{"formula": "KBPO4F", "sg": "Cc", "xc": "DFT (r2SCAN)", "remark": "without LO-TO splitting", "top optical phonon [cm⁻¹]": 1293}
{"formula": "MgCaTe2", "sg": "R-3m", "xc": "r2SCAN+rVV10", "remark": "without LO-TO splitting", "top optical phonon [cm⁻¹]": 250}
{"formula": "Al2BeS4", "sg": "I-42m", "xc": "DFT (r2SCAN)", "remark": "without LO-TO splitting", "top optical phonon [cm⁻¹]": 530}
{"formula": "Cu2LaSi2", "sg": "I4/mmm", "xc": "DFT (r2SCAN)", "remark": "without LO-TO splitting", "top optical phonon [cm⁻¹]": 369}
{"formula": "PdSr2O3", "sg": "Immm", "xc": "DFT (r2SCAN)", "remark": "has imaginary modes; without LO-TO splitting", "top optical phonon [cm⁻¹]": 624}
{"formula": "Co2SiO4", "sg": "Fd-3m", "xc": "r2SCAN+U", "remark": "without LO-TO splitting", "top optical phonon [cm⁻¹]": 834, "measured": "highest zone-centre phonon = 838 cm⁻¹ (Raman)"}
{"formula": "HgZnS2", "sg": "Pna21", "xc": "DFT (r2SCAN)", "remark": "without LO-TO splitting", "top optical phonon [cm⁻¹]": 323}
{"formula": "SnCaO2S", "sg": "P4mm", "xc": "DFT (r2SCAN)", "remark": "without LO-TO splitting", "top optical phonon [cm⁻¹]": 609}
{"formula": "sodium ferrate", "sg": "Cmcm", "xc": "r2SCAN+U", "remark": "has imaginary modes; without LO-TO splitting", "top optical phonon [cm⁻¹]": 916}
{"formula": "FeSbF4", "sg": "C2/m", "xc": "r2SCAN+U", "remark": "has imaginary modes; without LO-TO splitting", "top optical phonon [cm⁻¹]": 504}
{"formula": "AlBiF6", "sg": "R-3", "xc": "DFT (r2SCAN)", "remark": "without LO-TO splitting", "top optical phonon [cm⁻¹]": 595}
{"formula": "ZnInGaS4", "sg": "I-4", "xc": "DFT (r2SCAN)", "remark": "without LO-TO splitting", "top optical phonon [cm⁻¹]": 351}
{"formula": "CrKSe2", "sg": "R-3m", "xc": "DFT (r2SCAN)", "remark": "without LO-TO splitting", "top optical phonon [cm⁻¹]": 269}
{"formula": "ZnAgPS4", "sg": "Pna2_1", "xc": "DFT (r2SCAN)", "remark": "without LO-TO splitting", "top optical phonon [cm⁻¹]": 566}
{"formula": "KSbB2O6", "sg": "Cc", "xc": "DFT (r2SCAN)", "remark": "without LO-TO splitting", "top optical phonon [cm⁻¹]": 1413}
{"formula": "Al2Na2TeS3", "sg": "C2", "xc": "r2SCAN+rVV10", "remark": "without LO-TO splitting", "top optical phonon [cm⁻¹]": 448}
{"formula": "AlBiS2", "sg": "C2/c", "xc": "DFT (r2SCAN)", "remark": "without LO-TO splitting", "top optical phonon [cm⁻¹]": 416}
{"formula": "lithium barium orthosilicate", "sg": "P6_3cm", "xc": "DFT (r2SCAN)", "remark": "without LO-TO splitting", "top optical phonon [cm⁻¹]": 986}
{"formula": "ordered BeTe0.75Se0.25", "sg": "P-4m2", "xc": "DFT (r2SCAN)", "remark": "without LO-TO splitting", "top optical phonon [cm⁻¹]": 552}
{"formula": "Au2PdF6", "sg": "P-1", "xc": "r2SCAN+rVV10", "remark": "without LO-TO splitting", "top optical phonon [cm⁻¹]": 588}
{"formula": "Ba2AgCo3F12", "sg": "C2/m", "xc": "r2SCAN+U", "remark": "without LO-TO splitting", "top optical phonon [cm⁻¹]": 638}
{"formula": "CuYPbS3", "sg": "Pnma", "xc": "DFT (r2SCAN)", "remark": "without LO-TO splitting", "top optical phonon [cm⁻¹]": 301}
{"formula": "PtRb3H5", "sg": "P4/mbm", "xc": "DFT (r2SCAN)", "remark": "without LO-TO splitting", "top optical phonon [cm⁻¹]": 2099}
{"formula": "Sc2P3N7", "sg": "P-42_1m", "xc": "DFT (r2SCAN)", "remark": "without LO-TO splitting", "top optical phonon [cm⁻¹]": 1178}